Calculated properties

| Compound | Space group | System | Functional | Computed Eg [eV] | observed |
|---|---|---|---|---|---|
| Sr3Cu2Sc2O5S2 | No. 139 | with r2SCAN cell and atomic positions | G₀W₀@r²SCAN | 3.33 | band gap = 3.11 eV (powder, diffuse reflectance) |
| Ba2Cu2HfSe5 | No. 12 | - | GW (G₀W₀@HSE06) | 1.12 | - |
| Ni3VSe3S | No. 160 | - | DFT-HSE06 | 1.38 | - |
| Cu2MgSnTe4 | No. 82 | - | GW (G₀W₀@HSE06) | 0.99 | - |
| pyrochlore silver antimonate | - | with r2SCAN cell and atomic positions | evGW0 | 3.06 | optical gap = 2.3 eV (at room temperature, by spectroscopic ellipsometry, on a polished pressed pellet) |
| Cu2ZnSiSe3S | No. 8 | - | GW (G₀W₀@r²SCAN) | 1.85 | - |
| TlCoVS3 | No. 11 | - | DFT-HSE06 | 1.08 | - |
| Rb3Pu3VS8 | No. 166 | - | DFT-HSE06 | 0.44 | - |
| Ag3MnBr2Cl6 | No. 2 | - | r²SCAN+U+rVV10 | 0.00 | - |
| stannite-type Cu2HgSiTe4 | - | - | GW (G₀W₀@HSE06) | 1.05 | - |
| tetragonal scheelite bismuth vanadate | - | with r2SCAN cell and atomic positions | G₀W₀@r²SCAN, plus r²SCAN's shift by spin-orbit coupling | 3.16 | - |
| Nb2MoTe4Se2 | No. 160 | - | DFT-HSE06 | 0.13 | - |